{"formula": "hexagonal lanthana", "sg": "P3̄m1", "lab value": "band gap = 6.0 eV (indirect, approximate)", "xc": "HSE", "computed Eg [eV]": 5.38}
{"formula": "GaInN₂", "sg": "P3m1", "lab value": "In0.5Ga0.5N (alloy, wurtzite, P63mc): band gap = 1.75 eV (film, 295 K, optical absorption)", "xc": "HSEsol", "computed Eg [eV]": 1.40}
{"formula": "MgZnSe₂", "sg": "P3m1", "xc": "HSE06@PBE", "computed Eg [eV]": 2.65}
{"formula": "CsAu", "sg": "Pm-3m", "case": "-3.6% uniaxial strain along [001], other dimensions held", "lab value": "unstrained CsAu (CsCl type, Pm-3m): optical gap = 2.6 eV (298 K)", "xc": "GGA-PBE", "computed Eg [eV]": 0.80}
{"formula": "aurous sulfide", "sg": "Pn3̄m", "case": "+1% biaxial strain in the (001) plane", "xc": "r²SCAN", "computed Eg [eV]": 2.29}
{"formula": "AlAs", "sg": "F-43m", "case": "on the lattice of AlP", "lab value": "unstrained AlAs (zinc blende, F-43m): band gap = 2.1 eV (photoresponse of surface barrier contact)", "xc": "DFT-LDA", "computed Eg [eV]": 1.17}
{"formula": "perovskite potassium magnesium hydride", "case": "-2.25% uniaxial strain along [111], other dimensions held", "xc": "PBE+D3(BJ)", "computed Eg [eV]": 2.70}
{"formula": "rock-salt SrTe", "sg": "Fm-3m", "lab value": "smallest direct gap = 3.6 eV (optical spectroscopy)", "xc": "DFT-LDA", "computed Eg [eV]": 1.78}
{"formula": "ZrSiC₂", "sg": "R3m", "xc": "r²SCAN", "computed Eg [eV]": 1.28}
{"formula": "GaBP₂", "sg": "P4̄m2", "xc": "DFT-LDA", "computed Eg [eV]": 0.22}
{"formula": "IrCuAl₂", "sg": "P4/mmm", "case": "on the lattice of NiCuAl2", "xc": "GGA-PBEsol", "computed Eg [eV]": 0.00}
{"formula": "barium carbonate", "sg": "R3m", "case": "+3% uniaxial strain along [0001]", "xc": "HSE06@PBE", "computed Eg [eV]": 6.39}
{"formula": "alpha-gallium(III) nitride", "case": "-3% biaxial strain in the (0001) plane", "lab value": "unstrained GaN (wurtzite, P63mc): band gap = 3.39 eV (298 K)", "xc": "GW (G0W0@PBEsol)", "computed Eg [eV]": 3.26}
{"formula": "TiPtSi", "sg": "F4̄3m", "case": "on the lattice of HfPtSi", "xc": "HSE", "computed Eg [eV]": 1.60}
{"formula": "HfPtSi", "sg": "F-43m", "xc": "GW (G0W0@PBE)", "computed Eg [eV]": 1.70}
{"formula": "carobbiite (potassium fluoride)", "lab value": "band gap = 10.8 eV", "xc": "HSE06@PBE", "computed Eg [eV]": 8.45}
{"formula": "zinc-blende beryllium telluride", "lab value": "band gap = 2.8 eV", "xc": "HSE06@PBE", "computed Eg [eV]": 2.57}
{"formula": "InAlP₂", "sg": "P3m1", "case": "-1.5% biaxial strain in the (0001) plane", "lab value": "Al0.5In0.5P (alloy, F-43m): smallest direct gap = 2.61 eV (film, 6e+17 carriers per cm³, p-type cladding layer in laser structure, photoreflectance)", "xc": "GGA-PBEsol", "computed Eg [eV]": 1.23}
{"formula": "rhombohedral potassium niobium oxide", "sg": "R3m", "case": "at 6 GPa", "xc": "optB88-vdW", "computed Eg [eV]": 1.97}
{"formula": "titanium(IV) sulfide", "sg": "Pbcn", "lab value": "TiS2 (P-3m1): band gap = 0.3 eV (give or take 0.1, an indirect gap, at an unstated temperature, by angle-resolved photoemission, on a nearly stoichiometric sample)", "xc": "GGA-PBEsol", "computed Eg [eV]": 0.00}
{"formula": "ScInAlN₃", "sg": "P3m1", "xc": "PBE0", "computed Eg [eV]": 3.67}
{"formula": "zinc-blende aluminum antimonide", "case": "+3% biaxial strain in the (001) plane", "lab value": "unstrained AlSb (zincblende, F-43m): band gap = 1.63 eV", "xc": "GW (G0W0@LDA)", "computed Eg [eV]": 1.14}
{"formula": "antifluorite sodium selenide", "xc": "PBE0@PBE", "computed Eg [eV]": 3.65}
{"formula": "BN", "sg": "F-43m", "case": "+1% biaxial strain in the (001) plane", "lab value": "unstrained BN (cubic, F-43m): band gap = 6.5 eV (300 K)", "xc": "GW (G0W0@PBE)", "computed Eg [eV]": 5.78}
{"formula": "Ru₂Rh", "sg": "P3̄m1", "xc": "GGA-PBEsol", "computed Eg [eV]": 0.00}
{"formula": "InAl₃P₂As₂", "sg": "P4̄m2", "xc": "GW (G0W0@PBE)", "computed Eg [eV]": 1.87}
{"formula": "InGaP₂", "sg": "P3m1", "lab value": "InGaP2 (phase not stated): band gap = 1.86 eV (lattice-matched to GaAs; varies with ordering)", "xc": "HSE06@PBE", "computed Eg [eV]": 1.39}
{"formula": "α-magnesium antimonide", "case": "-1% uniaxial strain along [11-20]", "lab value": "unstrained Mg3Sb2 (P-3m1): band gap = 0.8 eV", "xc": "GGA-PBEsol", "remark": "doubtful: the gap is so narrow that the bands may be crossed or inverted", "computed Eg [eV]": 0.09}
{"formula": "layered LiRhO₂", "sg": "R3̄m", "xc": "HSE06@PBE", "computed Eg [eV]": 3.28}
{"formula": "ScGaN₂", "sg": "P3m1", "case": "at 10 GPa", "xc": "GGA-PBEsol", "computed Eg [eV]": 2.36}
{"formula": "HfSnS₄", "sg": "I4̄", "xc": "HSE03", "computed Eg [eV]": 2.29}
{"formula": "barium monogermanide", "sg": "Cmcm", "case": "on the lattice of BaSi", "xc": "GGA-PBEsol", "computed Eg [eV]": 0.00}